Calculated properties

| Formula | Space group | System | Method | Result | experiment |
|---|---|---|---|---|---|
| ReNiCa2O6 | I4/m, No. 87 | - | PBE+U | unit cell dimension a 5.435 Å; c-axis lattice parameter 7.967 Å | - |
| MoZrHf2N4 | P3m1, No. 156 | uniaxial strain ∥ [11-20]: +0.8% | GGA-PBEsol | unit cell dimension a 3.045 Å; c-axis lattice parameter 11.33 Å; crystallographic density Dx 10.90 g/cm³; mean nearest-neighbour (NN) spacing 2.234 Å; minimum distance from N to its nearest neighbors 2.203 Å; distance from N to its farthest first-shell neighbor 2.334 Å | - |
| Hf2SrSnO6 | Amm2, No. 38 | - | GGA-PBE | unit cell dimension a 8.280 Å; lattice parameter b 5.863 Å; c-axis lattice parameter 5.986 Å; crystallographic density Dx 7.535 g/cm³; mean nearest-neighbour (NN) spacing 2.116 Å | - |
| SnSi5C6 | C2 | +0.8% biaxial strain in the (100) plane | r²SCAN | unit cell dimension a 9.960 Å; lattice parameter b 4.504 Å; c-axis lattice parameter 6.369 Å; crystallographic density Dx 4.060 g/cm³; mean nearest-neighbour (NN) spacing 1.910 Å; minimum distance from C to its nearest neighbors 1.884 Å | - |
| Sc2CO | R-3m, No. 166 | - | r²SCAN | unit cell dimension a 3.243 Å; c-axis lattice parameter 15.88 Å; crystallographic density Dx 4.061 g/cm³; mean nearest-neighbour (NN) spacing 2.277 Å; minimum distance from O to its nearest neighbors 2.326 Å; distance from O to its farthest first-shell neighbor 2.326 Å | - |
| Ru3LaSi2 | P6/mmm, No. 191 | - | GGA-PBEsol | unit cell dimension a 5.622 Å; c-axis lattice parameter 3.579 Å; crystallographic density Dx 8.446 g/cm³; mean nearest-neighbour (NN) spacing 2.554 Å | a = 5.676, c = 3.558 Å (powder XRD at room temperature) |
| Ni2Pd2SiGe3 | Pm, No. 6 | uniaxial strain ∥ [100]: +1.5% | r²SCAN | unit cell dimension a 5.567 Å; lattice parameter b 3.459 Å; c-axis lattice parameter 6.017 Å; crystallographic density Dx 8.259 g/cm³; mean nearest-neighbour (NN) spacing 2.383 Å; minimum distance from Si to its nearest neighbors 2.362 Å | - |
| PdLiPt3 | P2/m, No. 10 | - | GGA-PBEsol | unit cell dimension a 4.674 Å; lattice parameter b 2.718 Å; c-axis lattice parameter 11.37 Å; crystallographic density Dx 16.25 g/cm³; mean nearest-neighbour (NN) spacing 2.676 Å; lattice parameter β (conventional cell) 98.45 deg | - |